r2SCAN run on MoVC (space group P3m1, #156) finished: shear modulus = 153 GPa, Young's modulus = 383 GPa
r2SCAN run on TaSr2Na3O6 (space group Fddd, #70), neutral O monovacancy, O-rich conditions finished: formation energy = 6.5 eV
r²SCAN+rVV10 run on Ga3PtCa (space group I4mm, #107) finished: formation energy = -0.7 eV/atom
r²SCAN+rVV10 run on Ru3V2Mg (space group P-3m1, #164) (remark: 39% if the elements aren't told apart) finished: share of the equilibrium shape on its main form of face = 24 %
r2SCAN run on (201) B20 FeGe surface (space group P213, #198) finished: work function = 4.5 eV
r2SCAN run on Hf4AlP (space group I422) finished: magnetic moment = 0.0 μB/atom
r2SCAN run on WMgCa2O6 (space group P21/c, #14) finished: magnetic moment = 0.0 μB/atom
r2SCAN run on W5TaY36O72 (space group P-1, #2) (remark: the magnetic order is undecided) finished: magnetic moment = 0.0 μB/atom
r²SCANh run on ThZn12Si5O24 (space group P1, #1) finished: magnetic moment = 0.0 μB/atom
r2SCAN run on CaRbH3 (space group Pm-3m, #221) finished: density = 2.32 g/cm³, energy above competing phases = 9 meV/atom, cohesive energy = 2.46 eV/atom
r2SCAN run on (112) AlPtSc surface (space group Pnma, #62) finished: surface energy = 1.7 J/m2
r2SCAN run on GaMn3C (space group Pm-3m, #221) finished: density = 6.50 g/cm³, energy above competing phases = -5 meV/atom, cohesive energy = 4.19 eV/atom, states at Fermi level = 0.46 per eV per atom
r2SCAN run on Ag2GeS3 (space group P21/c, #14) finished: electronic permittivity by r2SCAN = 6.42
r2SCAN run on BaPbB2O6 (space group R-3, #148) finished: density = 5.58 g/cm³, energy above competing phases = -7 meV/atom, cohesive energy = 5.72 eV/atom
the study of adsorption in HSE06 (starting from r²SCAN's structures) run on (0001) MoGe2 surface (space group P6222, #180) finished: adsorption energy of CO by HSE06 = -2.037 eV
r²SCAN+rVV10 run on (11-20) GaInSe3 surface (space group P61, #169) (remark: about 0.3 eV less on a face of like energy) finished: semilocal electron affinity = 4.30 eV, semilocal ionisation energy = 6.16 eV
r2SCAN run on V3CaO8 (space group P21/m, #11) finished: formation energy = -2.8 eV/atom
r²SCAN+rVV10 run on MgBa2B6O12 (space group R-3, #148) finished: density = 3.92 g/cm³, energy above competing phases = 11 meV/atom, cohesive energy = 6.63 eV/atom
evGW0 from r²SCAN run on AgAsO3 (space group P-1) finished: least direct gap by evGW0 = 3.04 eV
r2SCAN run on ZnNa2SiS4 (space group I-4, #82) finished: formation energy = -1.1 eV/atom
r2SCAN run on InPdPr (space group P-62m, #189) finished: volume = 24 Å³/atom
r2SCAN run on alpha-cristobalite SiO2 (space group P41212) finished: volume = 14 Å³/atom [lab value: volume = 14.27 Å³/atom (diffraction)]
r2SCAN run on Al2Se3 (space group Cc, #9) finished: computed least direct gap = 2.54 eV [lab value: band gap = 3.1 eV]
r2SCAN run on GaZn2O2N (space group Cmc21, #36) finished: electronic permittivity by r2SCAN = 4.70